{"compound": "beta-Mn3Al9Si", "system": "substitutional gallium on the aluminum site (GaAl) (13-fold site), 1 out of 18", "method": "DFT (r2SCAN)", "remark": "doubtful: the moment doesn't fit the electron count, so bands are partly filled on this k-mesh", "calculated highest occupied to lowest unoccupied eigenvalue gap [eV]": 0.000}
{"compound": "Zr2Ru3NiGe3", "space_group": "Amm2", "method": "DFT (r2SCAN)", "elastic Debye temperature θ_D [K]": 355.7}
{"compound": "Ag3Al4", "space_group": "R-3m", "method": "MACE-MPA-0 (machine-learned potential)", "remark": "without LO-TO splitting", "maximum zone-center phonon frequency (no LO-TO splitting) [cm⁻¹]": 274}
{"compound": "Ba5Bi2O2", "space_group": "C2/m", "system": "substitutional tin on the bismuth site (SnBi), 1 out of 8", "method": "DFT (r2SCAN)", "remark": "doubtful: the result may have an error that comes from the set-up or the analysis", "average distance from the impurity site to the 8 nearest atoms [Å]": 3.765}
{"compound": "Ru3PtNi3Ge4", "space_group": "P3m1", "system": "neutral vacancy on the nickel sublattice (VNi) (site 3 of 3), supercell size: 33 atoms", "method": "BEEF-vdW", "N(E) within ~0.4 eV of E_F [states/eV per atom]": 0.757}
{"compound": "HfZr6C2N5", "space_group": "Imm2", "method": "hybrid DFT (HSE06)", "N(E) within ~0.4 eV of E_F [states/eV per atom]": 0.233}
{"compound": "CdGa4Sb4Se", "space_group": "Cm", "system": "Te substituting for Sb (site 2 of 4), 1 in 12", "method": "hybrid DFT (HSE06)", "calculated largest spacing between adjacent energy levels near the Fermi level [eV]": 0.579, "calculated highest occupied to lowest unoccupied eigenvalue gap [eV]": 0.000}
{"compound": "RuS", "space_group": "P4/nmm", "method": "DFT (LDA)", "N(E) within ~0.2 eV of E_F [states/eV per atom]": 0.330, "average v_F [10⁵ m/s]": 4.755}
{"compound": "(100)-oriented In2Al3P2As3 surface", "space_group": "C2", "system": "4.5 Å thick", "method": "TM", "remark": "doubtful: it includes the strain energy of another functional's geometry", "surface energy per unit area [J/m2]": 1.16}
{"compound": "CdHg4S2Se3", "space_group": "Imm2", "system": "(100) surface, 6.4 Å film", "method": "DFT (r2SCAN)", "mean NN distance [Å]": 2.568, "vertical distance between the film's topmost and bottommost nuclei [Å]": 4.755, "shortest interatomic distance d_min [Å]": 2.494}
{"compound": "Ca3InGa", "space_group": "Cmcm", "system": "(001) surface, 10.5 Å film", "method": "DFT (r2SCAN)", "mean NN distance [Å]": 3.159, "vertical distance between the film's topmost and bottommost nuclei [Å]": 8.253, "shortest interatomic distance d_min [Å]": 3.083}
{"compound": "CuCr2O4", "space_group": "Fd-3m", "method": "hybrid DFT (HSE06)", "remark": "doubtful", "maximum local spin moment [μ_B]": 2.867, "measured": "CuCr2O4 (Fddd): ordered moment 2.61 μB (for Cr, 2 K, neutron powder diffraction)"}
{"compound": "Ni2As", "space_group": "Fm-3m", "system": "substitutional platinum on the nickel site (PtNi), 1 out of 16", "method": "DFT (r2SCAN)", "N(E) within ~0.4 eV of E_F [states/eV per atom]": 0.781}
{"compound": "(11-20)-oriented RbSnInCl6 surface", "space_group": "P312", "system": "7.0 Å thick", "method": "HISS", "calculated min. direct gap [eV]": 5.070}
{"compound": "Be3HgZn2Te6", "space_group": "P3m1", "system": "neutral vacancy on the tellurium sublattice (VTe) (next to 3 Be and 1 Zn), supercell size: 36 atoms", "method": "DFT (r2SCAN)", "mean outward NN displacement Δr around the defect [Å]": -0.017, "maximum host-atom displacement [Å]": 1.375}
{"compound": "(11-20)-oriented magnesium carbodiimide surface", "space_group": "P6_3/mmc", "system": "6.5 Å thick", "method": "PET-OMAD-S (machine-learned potential)", "surface energy per unit area [J/m2]": 0.72}
{"compound": "Ag5PO4Te", "space_group": "P4/nmm", "system": "substitutional antimony on the tellurium site (SbTe), 1 out of 4", "method": "DFT (PBEsol)", "substitution energy E_sub [eV]": 0.39}
{"compound": "HfZrCTe", "space_group": "P63mc", "system": "neutral Te-on-Hf antisite, 32-atom cell, from the pure elements", "method": "optB88-vdW", "remark": "doubtful: it includes the strain energy of another functional's geometry", "formation enthalpy [eV]": 5.94}
{"compound": "Sc2Ir3Ga", "space_group": "P-3m1", "system": "Sn substituting for Ga, 1 in 6", "method": "r²SCAN+SOC", "remark": "doubtful: it includes the strain energy of another functional's geometry", "substitution energy E_sub [eV]": 0.85}
{"compound": "CsHg2TlTe2Se2", "space_group": "C2", "method": "PBEsol+D3(BJ)", "optical transition energy (median) [eV]": 3.153, "E_mix (ref. CsHg2TlTe4 and CsHg2TlSe4, both I222) [meV atom⁻¹]": 10.40}
{"compound": "ordered InP0.5Sb0.5", "space_group": "P3m1", "system": "substitutional sulfur on the phosphorus site (SP), 1 out of 9", "method": "DFT (r2SCAN)", "N(E) within ~0.4 eV of E_F [states/eV per atom]": 0.128}
{"compound": "(10-10)-oriented RhNi2Te6 surface", "space_group": "P-31m", "system": "17.5 Å thick", "method": "vdW-DF3-opt1", "N(E) within ~0.2 eV of E_F [states/eV per atom]": 0.561}
{"compound": "Cs2RbIn9", "space_group": "I-4m2", "method": "DFT (PBEsol)", "E_form [eV atom⁻¹]": -0.16}
{"compound": "Co4NiCu", "space_group": "P3m1", "system": "substitutional iron on the cobalt site (FeCo) (site 4 of 8), 4.17% Fe-doped", "method": "DFT (r2SCAN)", "lattice parameter along the a axis [Å]": 2.477, "cell length c [Å]": 24.39, "average distance from the impurity site to the 12 nearest atoms [Å]": 2.493, "relative change in volume per atom [%]": 0.304}
{"compound": "(001)-oriented YCuS2 surface", "space_group": "P2_12_12_1", "system": "6.2 Å thick", "method": "r²SCAN+D3(BJ)-ATM", "E_vac − E_CBM [eV]": 3.90}
{"compound": "GeSi2", "space_group": "Pmna", "system": "substitutional cobalt on the silicon site (CoSi) (next to 4 Si), 1 out of 16", "method": "CAM-B3LYP", "calculated highest occupied to lowest unoccupied eigenvalue gap [eV]": 0.000}
{"compound": "CaIn3Bi2", "space_group": "C2/c", "method": "DFT (r2SCAN)", "cell volume per atom [Å³ per atom]": 29.3}
{"compound": "Ti5AlSn2", "space_group": "I4/mcm", "method": "r²SCAN+D3(BJ)-ATM", "E_form [eV atom⁻¹]": -0.43}
{"compound": "rhombohedral β-CuCNS", "system": "substitutional tellurium on the nitrogen site (TeN), 1 out of 13", "method": "DFT (LDA)", "remark": "doubtful: it includes the strain energy of another functional's geometry", "substitution energy E_sub [eV]": 4.38}
{"compound": "Sb2S3", "space_group": "P-1", "system": "sheet, 1 layer", "method": "r²SCAN+D3(BJ)", "energy of cleavage [J/m2]": 0.30}
{"compound": "Ga3N2P", "space_group": "P31m", "method": "hybrid DFT (HSE06)", "calculated min. direct gap [eV]": 1.161}
{"compound": "VPd2Ag", "space_group": "P4/mmm", "method": "DFT (PBEsol)", "C13 [GPa]": 141.9, "C33 [GPa]": 244.0, "C44 [GPa]": 84.81, "Poisson's ratio from the Hill-averaged bulk and shear moduli": 0.332, "longitudinal wave velocity of the polycrystalline aggregate [km s⁻¹]": 5.041, "S-wave velocity of the polycrystalline material [km s⁻¹]": 2.529}